Within r2SCAN+SOC, the HfVGe (100) surface in P4/nmm, No. 129 (3.7 Å film) is found to have a workfunction of 3.92 eV.
A neutral Ge vacancy (site 2 of 6) in PbSi5Ge6 in P3m1 (36-atom cell, from the pure elements) was studied in MACE-MPA-0 (machine-learned potential) (remark: doubtful: the cell's symmetry or starting geometry may have kept it from a lower structure), where its E_f equals -0.24 eV.
CsCl-type HfRu was studied in r²SCAN, where its unit-cell edge length a equals 3.225 Å, its mass density equals 13.84 g/cm³, its average distance from each atom to its closest neighbor equals 2.793 Å and its smallest interatomic separation equals 2.793 Å. In the lab, HfRu (Pm-3m) shows a = 3.225 Å (diffraction).
Within BEEF-vdW, a neutral H interstitial in BaGa3Al4 in P4/mmm (32-atom cell) is found to have a DOS within ~0.4 eV of EF of 0.247 states/eV per atom.
Cu₃O in P-31m, No. 162 was studied in HSEsol, where its DOS within ~0.4 eV of EF equals 0.086 states/eV per atom.
Within HSE06, SrGa5 in P6/mmm is found to have a theoretical energy band gap of 0.00 eV.
V_N⁰ (site 5 of 6) in Zr₄TiNbN₆ in P3m1, No. 156 (48-atom cell, from the pure elements) was studied in MACE-MPA-0 (machine-learned potential), where its E_f equals 1.89 eV.
Within optB88-vdW, InGaS₃ in P6₁, No. 169 (remark: doubtful: it includes the strain energy of another functional's geometry) is found to have a formation enthalpy of -0.77 eV per atom.